{"compound": "Ga2PAs", "space_group": "No. 156", "method": "DFT (LDA)", "shear modulus (Hill average) [GPa]": 50.61, "Young's modulus (Hill average) [GPa]": 125.9, "elastic constant C11 [GPa]": 158.0, "elastic constant C12 [GPa]": 48.38, "elastic constant C13 [GPa]": 38.76}
{"compound": "BaSrAs4O12", "space_group": "No. 10", "method": "DFT-PBEsol", "mean distance from the As site to its 6 nearest neighbours [Å]": 1.859}
{"compound": "Hf3Si3N8", "space_group": "R3", "method": "PET-OMat-S+D3(BJ) (machine-learned potential)", "remark": "without LO-TO splitting", "highest zone-center phonon [cm⁻¹]": 913}
{"compound": "GaTe", "system": "sheet, +0.75% biaxial strain in its plane", "method": "PET-OMat-S (machine-learned potential)", "energy relative to the unstrained cell [meV/atom]": 0.890, "mean in-plane stress, positive in tension [N/m]": 0.502}
{"compound": "InSc2GaN4", "space_group": "No. 119", "system": "+1.5% shear deformation between [100] and [001]", "method": "DFT-PBE", "electron effective mass [electron masses]": 0.27}
{"compound": "Fe2SbO5", "space_group": "I41/amd", "method": "CHGNet 0.3.0 (machine-learned potential)", "volume [Å³ per atom]": 14.1}
{"compound": "selenium dioxide (SeO2)", "space_group": "No. 26", "system": "(001)-plane biaxial strain: -1%", "method": "PBE+D3(BJ)", "hole mass (harmonic mean over directions) [m_e]": 2.181, "energy relative to the unstrained cell [meV/atom]": 0.799, "mean in-plane stress, positive in tension [GPa]": -0.779}
{"compound": "Sn2GeSi3N8", "space_group": "Pm", "system": "-2% biaxial strain in the (001) plane", "method": "DFT-PBEsol", "electron effective mass [electron masses]": 0.35}
{"compound": "alpha-lithium aluminate", "system": "under uniaxial strain of +0.5% in the [0001] direction", "method": "DFT-PBEsol", "energy relative to the unstrained cell [meV/atom]": 0.089, "uniaxial stress, positive in tension [GPa]": 1.264}
{"compound": "α-silicon nitride", "system": "(0001)-plane biaxial strain: +1.5%", "method": "GFN1-xTB (tight binding)", "remark": "doubtful", "hole mass (harmonic mean over directions) [m_e]": 2.524}
{"compound": "Ta9Co2S6", "space_group": "No. 189", "system": "(0001)-plane biaxial strain: -0.75%", "method": "DFT-PBE", "lattice constant a [Å]": 10.20, "lattice constant c [Å]": 3.369, "density [g/cm³]": 10.60, "mean distance to the nearest neighbour [Å]": 2.460, "shortest distance from Ta to its first shell of neighbours [Å]": 2.408, "longest distance from Ta to its first shell of neighbours [Å]": 2.551}
{"compound": "Mg2ZnO3", "space_group": "P-3m1", "system": "-1.6% biaxial strain in the (0001) plane", "method": "DFT-PBEsol", "lattice constant a [Å]": 2.949, "lattice constant c [Å]": 7.371, "density [g/cm³]": 4.847, "mean distance to the nearest neighbour [Å]": 2.089, "shortest distance from Zn to its first shell of neighbours [Å]": 2.125, "longest distance from Zn to its first shell of neighbours [Å]": 2.125}
{"compound": "PbSnF2Br2", "space_group": "No. 99", "method": "DFT (LDA)", "remark": "without LO-TO splitting", "highest zone-center phonon [cm⁻¹]": 268}
{"compound": "PtCo2NiSi8", "space_group": "No. 12", "method": "DFT-r2SCAN", "formation energy [eV per atom]": -0.43}
{"compound": "Cd5Hg3Te8", "space_group": "No. 6", "system": "Pm-ordered, unlike-pair fraction 54%", "method": "vdW-DF-cx", "remark": "doubtful: it includes the strain energy of another functional's geometry", "formation energy [eV per atom]": -0.23}
{"compound": "Sr2ZrHfO6", "space_group": "No. 225", "method": "DFT-r2SCAN", "density [g/cm³]": 6.385, "mean distance to the nearest neighbour [Å]": 2.228, "lattice constant a [Å]": 8.256, "mean distance from the Hf site to its 6 nearest neighbours [Å]": 2.053}
{"compound": "monoclinic aluminum niobate", "method": "DFT-PBE", "shortest distance from Al to its first shell of neighbours [Å]": 1.862, "longest distance from Al to its first shell of neighbours [Å]": 1.991}
{"compound": "Li3Ni3AgO8", "space_group": "No. 166", "method": "DFT-PBE", "magnetic moment [μB per atom]": 0.19}
{"compound": "rock-salt bismuth monoselenide", "system": "3 GPa", "method": "DFT-PBE", "density of states within about 0.2 eV of the Fermi level [states/eV per atom]": 0.724, "mean Fermi velocity [10⁵ m/s]": 9.889}
{"compound": "Al6PAs2Sb3", "space_group": "No. 156", "system": "+2.25% (0001) biaxial strain, out-of-plane dimension fixed", "method": "DFT (LDA)", "electron effective mass [electron masses]": 0.21}
{"compound": "Nb4SSe7", "space_group": "P3m1", "method": "vdW-DF-C09", "remark": "doubtful", "density of states within about 0.4 eV of the Fermi level [states/eV per atom]": 0.716}
{"compound": "Ru5Rh", "space_group": "No. 25", "system": "(001)-plane biaxial strain: -1%", "method": "DFT-PBE", "longest distance from Ru to its first shell of neighbours [Å]": 2.737, "strain normal to the (001) plane [%]": 0.636}
{"compound": "HfPt7Si8", "space_group": "No. 6", "method": "DFT-PBEsol", "volume [Å³ per atom]": 15.3}
{"compound": "CuMnO2", "space_group": "No. 2", "system": "(001)-plane biaxial strain: +3%", "method": "DFT-PBEsol", "volume [Å³ per atom]": 11.6, "experiment": "unstrained CuMnO2 (C2/m): volume 11.38 Å³/atom (diffraction)"}